First-principles data

LaCuP2 (P4/nmm) was studied in r2SCAN+rVV10, where its volume equals 19 Å³ per atom. K3Ba3AsP2 (#63) was studied in DFT-HSE06, where its calculated band gap equals 1.2 eV. Within DFT-r2SCAN, RbTiF5 (Pmmn) (remark: without LO-TO splitting) is found to have a highest zone-center phonon frequency of 690 cm⁻¹. Within r2SCAN+rVV10, Tl17O7Br3 (#194) is found to have a volume of 25 Å³ per atom. LaRu2Ge2 (#139) was studied in DFT-r2SCAN, where its density equals 8.58 g/cm³, its energy above competing phases equals -128 meV/atom and its states at Fermi level equals 0.38 per eV per atom. Within r2SCAN+rVV10, KCa2YO4 (#65) is found to have an energy above competing phases of 46 meV/atom. BaAsO2I (Ama2) was studied in r2SCAN+rVV10, where its net magnetic moment equals 0.0 μB per atom. Within r2SCAN+rVV10, CsPbSb (#44) is found to have a net magnetic moment of 0.0 μB per atom. NaMgPd2 (#123) was studied in DFT-r2SCAN, where its resistivity at 300 K of a square wire 8 nm wide in r2SCAN equals 16.6 μΩ cm. Experimentally, GeO2 (P3121) has a band gap of 6.6 eV (hexagonal, quartz type). Within DD-r2SCANH with spin-orbit coupling, alpha-quartz GeO2 is found to have a calculated band gap of 7.5 eV. Within a fit to the RPA's screening (on r2SCAN's bands), rhombohedral BaTiO3 is found to have an inverse range of the screening of 1.44 Å⁻¹. Within DFT-r2SCAN, Na2Mg(CO3)2 (#147) is found to have a formation energy of -2.0 eV per atom. In the lab, YAl3 (P63/mmc) shows a formation enthalpy of -186 kJ/mol (give or take 0.019, at 298 K, by high-temperature Calvet calorimetry). Within DFT-r2SCAN, YAl3 (#139) is found to have a formation energy of -0.3 eV per atom. Within DFT-r2SCAN, Sr6GaGe (P-6) is found to have a volume of 39 Å³ per atom. Within phonons alone in r2SCAN, at 300 K, SrRuP (#129) is found to have a mean free path of electrons at 300 K in r2SCAN of 10.4 nm. Bi4Si9O24 (P-6) was studied in DFT-r2SCAN, where its volume equals 14 Å³ per atom. Within r2SCAN+rVV10, from the Fermi surface, NdRu2Ir2B4 (#77) is found to have a mean plasma frequency of 2.24 eV. Within DFT-r2SCAN, Ba4SnS4F4 (#121) is found to have a volume of 25 Å³ per atom. Within r2SCAN, at 0 K, by one route, NaMoO3F (#11) is found to have a spontaneous polarisation of 0.0 μC/cm². Within DFT-r2SCAN, Zr2SiTe2 (#166) is found to have a phonon-limited resistivity at 300 K along the best direction in r2SCAN of 20.13 μΩ cm, a ratio of the highest to the lowest resistivity by direction in r2SCAN of 3.41, a phonon-limited resistivity at 77 K by Ziman's formula in r2SCAN of 3.98 μΩ cm, a rise of the phonon-limited resistivity with temperature at 300 K in r2SCAN of 0.37 % per K, a Drude lifetime of the electrons at 300 K in r2SCAN of 14.6 fs and a plasma energy in r2SCAN of 3.57 eV. Within r2SCAN+D4, tetradymite-type Hf2PTe2 is found to have a density of 8.53 g/cm³, an energy above competing phases of -4 meV/atom and a states at Fermi level of 0.29 per eV per atom. half-Heusler ZrIrSb was studied in DFT-r2SCAN, where its formation energy equals -1.1 eV per atom. Within optB86b-vdW, Te2Se (C2) is found to have a calculated least direct gap of 0.14 eV. YAu2Si2 (I4/mmm) was studied in DFT-PBEsol, where its rise of pressure for each kelvin at fixed volume and 300 K by PBEsol equals 4.97 MPa/K.